Simulation summary

| compound | space group | case | measured | functional | remark | result |
|---|---|---|---|---|---|---|
| barium copper oxide Ba10Cu5O17 | P-1, triclinic | - | - | DFT (r2SCAN) | - | formation energy -2.1 eV/atom |
| beta-SnS(131) surface | Cmcm, orthorhombic | terminated by Sn over S | - | r2SCAN+rVV10 | - | outer atoms move out from slab middle (Sn) -0.14 Å |
| palladium selenide PdSe2 | P21/c, monoclinic | point defect F_Se | - | DD-RSH-CAM | - | transition level above valence band (0/-1) 0.66 eV; transition level below conduction band (0/-1) 0.41 eV |
| cobalt arsenide Co2As | Amm2, orthorhombic | (131) surface plane, terminated by CoAs over 3 Co | - | DFT (r2SCAN) | - | work function 4.6 eV |
| diamond-cubic Ge | - | Li_i diffusion, q=+1 | - | DFT (r2SCAN) | - | migration barrier (in all three dimensions) 0.47 eV |
| Sr3Se2S(001) surface | Immm, orthorhombic | terminated by a half layer of SrS over Sr, from the bulk band edges | - | r2SCAN+rVV10 | - | electron affinity 1.9 eV |
| CuNbO3 | P21/c | - | CuNbO3 (C2/m): volume = 13.54 Å³/atom (diffraction) | DFT (r2SCAN) | - | volume 11 Å³/atom |
| Li2HPO3·H2O | P21/c, monoclinic | point defect Mg_Li, Wyckoff position 4e at (0.19, 0.68, 0.61) | - | hybrid DFT (HSE06) | - | transition level above valence band (+1/-1) 5.28 eV; transition level below conduction band (+1/-1) 2.63 eV |
| Al4CoB2O10(100) surface | P21/c, monoclinic | terminated by a half layer of Co over O, from the bulk band edges | - | r2SCAN+U | - | ionization potential 5.5 eV |
| LaPdIn5 intermetallic | P4/mmm, tetragonal | (112) surface plane, terminated by 2 In over LaPdIn | - | DFT (r2SCAN) | - | outer atoms move out from slab middle (In) 0.05 Å |
| MnCu4Sn | F-43m | (100) surface, ending in half a plane of Mn over 2 Cu | - | DFT (r2SCAN) | - | moment within spheres of topmost atoms (Mn) 4.14 μB |
| Ba2CrO4 | Pnma | (100) surface, ending in Ba over 3 O, Cr and BaO | - | r2SCAN+U | - | outer atoms move out from slab middle (Ba) -0.09 Å |
| 1T-HfS2 | P-3m1 | S vacancy | - | r2SCAN+rVV10 with HSE06 band edges | further charges may be stable | unpaired electrons (charge +2) 0.00; unpaired electrons (charge +1) 1 |
| indium gallium arsenide InGa3As4 | P-43m, cubic | neutral point defect v_Ga, Ga-rich chemical potentials | - | r2SCAN+rVV10 | - | unrelaxed formation energy 3.92 eV; change of net moment 1.1 μB |
| monazite-type BiPO4 | - | point defect Fe_Bi | - | hybrid DFT (HSE06) | further charges may be stable | transition level above valence band (0/-1) 2.16 eV; transition level below conduction band (0/-1) 3.17 eV |
| 3R-MoSeS | R3m, rhombohedral | point defect Se_Mo | - | DD-RSH-CAM | - | transition level above valence band (0/-1) 0.53 eV; transition level below conduction band (0/-1) 0.81 eV; transition level above valence band (-1/-2) 1.21 eV; transition level below conduction band (-1/-2) 0.13 eV |